DFT results

NbV3O8 (Cmmm)
functional: CHGNet 0.3.0 (machine-learned potential)
minimum optical phonon frequency ω_min at the Γ point (imaginary modes negative): -68.74 cm-1

RbKZn2F6 (Fm-3m)
functional: MS2
remark: doubtful: it includes the strain energy of another functional's geometry
E_form: -2.45 eV atom⁻¹

Y2ScInN4 (C2/m), +2.4% uniaxial strain along [001]
functional: PBEsol
minimum optical phonon frequency ω_min at the Γ point (imaginary modes negative): 107.7 cm-1
average high-frequency dielectric constant: 9.559

TaVO5 (P21/m), -1% uniaxial strain along [100]
functional: r²SCAN
remark: doubtful: the cell's symmetry or starting geometry may have kept it from a lower structure
average electron effective mass: 4.51 m_0

Sc2GaN3 (P-3m1)
functional: LDA
computed Eg^dir: 1.935 eV

ZnS (P63mc), +1.6% biaxial strain in the (0001) plane
functional: PET-MAD-S 1.6+D3(BJ) (machine-learned potential)
strain-induced change in total energy: 4.745 meV per atom
mean in-plane normal stress in the tension-positive convention: 2.420 GPa

SrRu2As2 (I4/mmm)
functional: r²SCAN
remark: without LO-TO splitting
highest Γ-point phonon frequency: 279 cm-1

Zn4TeSe2S (P-42m)
functional: PBEsol
K0: 64 GPa

NiCoC2O6 (R-3)
functional: PET-OMat-S (machine-learned potential)
elastic stiffness coefficient c44: 51.51 GPa

MoTe2, two-dimensional structure
functional: rSCAN
electron affinity χ: 3.98 eV

Cd2HgZnS4 (P3m1), P3m1 order with 40% unlike pairs
functional: PET-OMAD-S+D3(BJ) (machine-learned potential)
V/N: 22.8 Å3/atom

SnSi6Ge7 (R3m), -1% uniaxial strain along [0001]
functional: PBEsol
avg. transverse strain εT: 0.207 %

WTi2ReS8 (P-6m2), -0.8% biaxial strain in the (0001) plane
functional: PBE
remark: doubtful: the average over energy may be far from the value at the Fermi level itself, and can even change the other way
density of electronic states g(E) within roughly 0.4 eV on either side of the Fermi level: 0.380 states/eV per atom

alpha-NaAlO2 (R-3m), +1% uniaxial strain along [1-100]
functional: r²SCAN
remark: without LO-TO splitting
highest Γ-point phonon frequency: 677 cm-1

K5AuAs2 (P63/mmc)
functional: CHGNet 0.3.0 (machine-learned potential)
V/N: 35.2 Å3/atom
expt.: volume = 34.15 Å³/atom (diffraction)

Ba2Ag2CS (P-6m2)
functional: PBEsol
mass per unit volume: 6.392 g/cm³
average distance from each atom to its closest neighbor: 2.679 Å
a-axis length: 4.265 Å
unit-cell edge length c: 8.814 Å
S-site bond length averaged over the 3 nearest neighbours: 2.462 Å

zinc-blende InSb, -2% uniaxial strain along [110]
functional: MACE-MPA-0 (machine-learned potential)
strain-induced change in total energy: 2.197 meV per atom
uniaxial stress (tension positive): -0.993 GPa

CaYGaO4 (I4mm)
functional: LDA
harmonic average of the effective mass of holes over crystal directions: 1.393 m_0

Ba4HfO6 (R-3c), +0.5% biaxial strain in the (0001) plane
functional: SCAN
computed energy band gap: 3.41 eV

Ga3AlN3P (P3m1)
functional: MACE-MPA-0 (machine-learned potential)
minimum optical phonon frequency ω_min at the Γ point (imaginary modes negative): 78.67 cm-1

CSi7 (Amm2), -0.5% uniaxial strain along [010]
functional: PET-OMat-S (machine-learned potential)
V/N: 17.6 Å3/atom

Pb3HfTi2O9 (Cmmm)
functional: r²SCAN
a-axis length: 5.661 Å
b-axis length: 16.97 Å
unit-cell edge length c: 4.023 Å
mass per unit volume: 8.937 g/cm³
average distance from each atom to its closest neighbor: 2.092 Å
minimum first-shell coordination distance d_min of O: 1.904 Å

SrCoAsO2 (P4/mmm)
functional: LDA
density of electronic states g(E) within roughly 0.2 eV on either side of the Fermi level: 1.088 states/eV per atom
spin polarization P close to the Fermi level: -49.72 %
max. atomic spin moment ms: 1.341 μB

paraguanajuatite (Bi2Se3), -0.8% biaxial strain in the (0001) plane
functional: GFN1-xTB (tight binding)
V/N: 25.5 Å3/atom
expt.: unstrained Bi2Se3 (R-3m): volume = 28.38 Å³/atom (diffraction)

Pb3Si4C5Ge2 (Cm), on the lattice of Sn3Si4C5Ge2
functional: r²SCAN
average distance from each atom to its closest neighbor: 2.030 Å
mean radius of the first coordination shell around the lead site: 2.352 Å

ScInSe2Te, two-dimensional structure
functional: PBE
remark: doubtful
electron affinity χ: 4.84 eV

PtCu4 (R-3m), +1.5% biaxial strain in the (0001) plane, other dimensions held
functional: rSCAN
density of electronic states g(E) within roughly 0.2 eV on either side of the Fermi level: 0.331 states/eV per atom

TaWCu6 (P-6m2)
functional: optB88-vdW
density of electronic states g(E) within roughly 0.2 eV on either side of the Fermi level: 0.767 states/eV per atom

Sr2MnCoO6 (P4/mmm), -2.4% biaxial strain in the (100) plane
functional: LDA
density of electronic states g(E) within roughly 0.2 eV on either side of the Fermi level: 0.681 states/eV per atom
spin polarization P close to the Fermi level: 10.56 %
max. atomic spin moment ms: 2.101 μB
strain-induced change in total energy: 12.66 meV per atom
mean in-plane normal stress in the tension-positive convention: -7.991 GPa

Ti7C3N4 (I4mm), +1% biaxial strain in the (001) plane
functional: PBEsol
a-axis length: 3.029 Å
unit-cell edge length c: 29.62 Å
mass per unit volume: 5.222 g/cm³
average distance from each atom to its closest neighbor: 2.105 Å
minimum first-shell coordination distance d_min of Ti: 2.086 Å
longest Ti bond length in the first coordination shell: 2.147 Å

PbHg2ZnTe4 (Pmm2)
functional: HSE06
computed Eg^dir: 1.255 eV

Ta3Ru2 (P4/mmm), at 4.5 GPa
functional: rSCAN
computed energy band gap: 0.00 eV